Simulation summary

WC run on Ga2Ti2O7 (P2_1/c, no. 14) (remark: doubtful) finished: conduction-band effective mass = 2.75 m_0
DFT-PBEsol run on Pd3In (P6_3/mmc, no. 194), neutral palladium monovacancy, 24-atom host supercell, Pd-rich regime finished: formation enthalpy = 1.19 eV
rVV10 run on ZrSnPt3Se10 (P3m1), neutral Se vacancy (site 5 of 10), 45-atom cell finished: density of states within about 0.4 eV of the Fermi energy = 0.251 states/eV per atom
HISS run on YSi2, (10-11)-oriented film, approximately 8 Å thick, with Ge on the outermost Si sites finished: calculated bandgap = 0.00 eV
DFT-PBEsol run on monoclinic Nb6C5, bismuth substitutional on niobium (site 2 of 2), 1 in every 18 substituted finished: density of states within about 0.4 eV of the Fermi energy = 0.329 states/eV per atom
rMS-RPBEl run on Ir4RhAl5(1 1 0) surface (P4/mmm, no. 123), 4.2 Å slab finished: WF = 4.90 eV
AM05 run on TiMo3 (Fm-3m, no. 225), tantalum substitutional on titanium, 1 in every 8 substituted (remark: doubtful: it includes the strain energy of another functional's geometry) finished: ΔE_sub = -0.01 eV
HSE06+D3 run on LaPtI (P-3m1), sheet, 2 layers finished: ionization potential = 5.34 eV
DFT-PBEsol run on c-Zr3N4 (I-43d), Br substituting for N, 1 in 16 finished: ΔE_sub = 5.36 eV
optB86b-vdW run on kesterite Cu2ZnSnS4 finished: calculated energy separation between the highest filled and lowest empty states = 0.190 eV
r2SCAN+SOC run on PtIn2 (I4/mcm, no. 140) finished: atomic volume = 20.4 A^3/atom; vs observed: PtIn2 (Fm-3m): volume = 21.37 Å³/atom (diffraction)
N12 run on TiWCu, (100)-oriented film, film thickness ~8 Å, plane indexed on the ordered lattice, Ag replacing the outermost Cu atoms finished: net spin moment = 0.01 μ_B/atom
DFT-PBEsol run on orthorhombic perovskite ScVO3 finished: atomic volume = 9.9 A^3/atom
DFT-r2SCAN run on Zr5AgIn4 (P4/mmm, no. 123), cadmium substitutional on indium (site 1 of 2), 1 in every 16 substituted finished: density of states within about 0.4 eV of the Fermi energy = 0.643 states/eV per atom
DFT-r2SCAN run on CrAl3 (P6_3/mmc, no. 194) finished: net spin moment = 0.75 μ_B/atom
MS-B86bl run on Zr3SnTe8 (P63mc), neutral Sn-on-Te antisite (site 4 of 4), 24-atom cell finished: density of states within about 0.4 eV of the Fermi energy = 0.406 states/eV per atom
DFT-HSE06 run on NiAs-type AlP finished: density of states within about 0.4 eV of the Fermi energy = 0.123 states/eV per atom
DFT-PBEsol run on Fe2Co2Ge (R-3m, no. 166) finished: atomic volume = 11.2 A^3/atom
DFT-PBEsol run on Sr2Ag2Zn (C2/m, no. 12) finished: Debye temperature from elastic constants = 187.8 K
DFT-PBEsol run on MgSc2Ir, (110)-oriented film, film thickness ~9 Å, plane indexed on the ordered lattice, Co replacing the outermost Ir atoms finished: WF = 3.55 eV
DFT-r2SCAN run on HgZn3STe3 (P3m1, no. 156), neutral zinc monovacancy (next to 4 Te), 32-atom supercell, elemental reference states (remark: doubtful) finished: formation enthalpy = 1.78 eV
SevenNet-0 (machine-learned potential) run on RbNbS3 (Cmc21), (010) surface, 18.2 Å film finished: surface energy = 0.08 J/m²
SevenNet-l3i5 (machine-learned potential) run on K2NiF4-type Ca2SiO4 finished: atomic volume = 10.9 A^3/atom; vs observed: Ca2SiO4 (P21/c): volume = 12.32 Å³/atom (diffraction)
PBEsol+DMFT run on ScHfCo4 (F-43m) finished: largest screened d-shell local moment in the paramagnetic phase = 0.243 μ_B, maximum instantaneous local moment of a d shell = 1.466 μ_B